First-principles data

rock-salt PbPo | r2SCAN+rVV10 | density: 9.54 g/cm³ | energy above competing phases: -143 meV/atom | cohesive energy: 3.11 eV/atom; vs expt.: density 9.6 g/cm³ (halite)
β-MoAg₂O₄ | mBJ | calculated band gap in mBJ: 2.94 eV; vs expt.: optical gap 3.38 eV (the highest of five samples, the lowest being 3.30 eV, at an unstated temperature, by diffuse reflectance, on a powder)
AuY₃ (space group Pnma, no. 62) | r2SCAN | net moment: 0.12 μB/atom
PdSi₂ (space group Fm3̄m, no. 225) | r2SCAN | calculated band gap: 0.00 eV
CdRh₄Sc₃ (space group R3̄m, no. 166) | r2SCAN | net moment: 0.00 μB/atom
zinc-blende CdS | r2SCAN+rVV10 | bulk modulus: 63 GPa; vs expt.: CdS (P63mc): bulk modulus 61.5 GPa
B2 CoTi (space group Pm3̄m, no. 221), spin polarization neglected | r2SCAN | bulk modulus: 195 GPa; vs expt.: CoTi (Pm-3m): bulk modulus 154 GPa
Sn₄RuMn (space group I422, no. 97) | r2SCAN (remark: the magnetic order is undecided) | net moment: 0.00 μB/atom
Co₄MgTb (space group F4̄3m, no. 216) | r2SCAN (remark: not an altermagnet) | spin polarisation of a current along its best direction: 0.00 % | largest altermagnetic splitting: 0.00 eV | mean altermagnetic splitting: 0.000 eV
Ba3Nb4O12 (space group Im-3m) | r2SCAN | bulk modulus: 192 GPa
InPS₄ (space group I4̄, no. 82) | r2SCAN | calculated band gap: 2.87 eV; vs expt.: band gap 3.44 eV
ZnIn2SnO6 (space group R3) | r2SCAN | calculated band gap: 1.88 eV